DFT results

We ran r²SCAN-L on In3Al5P6Bi2 (space group R3m, rhombohedral) and found that its computed band gap is 0.00 eV.
We ran SevenNet-0 (machine-learned potential) on La2PdSi (space group Amm2, orthorhombic) and found that its ΔE_f is -0.79 eV/atom.
We ran HSE06 on MgZnAl (space group I4mm, tetragonal) and found that its mean atomic volume is 17.6 Å3/atom.
We ran PBEsol on AuAlSe2 (space group P42/m) (remark: doubtful: two programs disagree under PBEsol) and found that its mean atomic volume is 27.2 Å3/atom.
We ran HSE06 on TiCoSi (space group P4/nmm, tetragonal) and found that its density of states within about 0.2 eV of the Fermi energy is 0.576 states/eV per atom, its Hill shear modulus is 105.5 GPa, its Young's modulus E in the Hill approximation is 267.6 GPa, its c11 is 284.4 GPa, its c12 is 174.9 GPa and its c13 is 108.8 GPa.
When CuAu-ordered copper indium sulfide (space group P-4m2, tetragonal) is calculated with TASK, the computed band gap is 0.83 eV. When CuInS2 (I-42d) is measured, the band gap is 1.5 eV (optical absorption and thermoreflectance).
When PNO2F6 (space group Cmmm, orthorhombic) (under 0.5 GPa pressure) is calculated with HSE06+D3, the relative volume change is -2.621 %.
We ran PET-OMat-S (machine-learned potential) on Hf3Sc2Zn (space group P4/mmm) and found that its c44 is 53.07 GPa, its isotropic Poisson ratio (VRH) is 0.301, its longitudinal sound velocity v_l (polycrystalline) is 3.833 km s⁻¹, its transverse wave speed c_T in a polycrystalline solid is 2.046 km s⁻¹ and its Θ_D (elastic) is 244.7 K.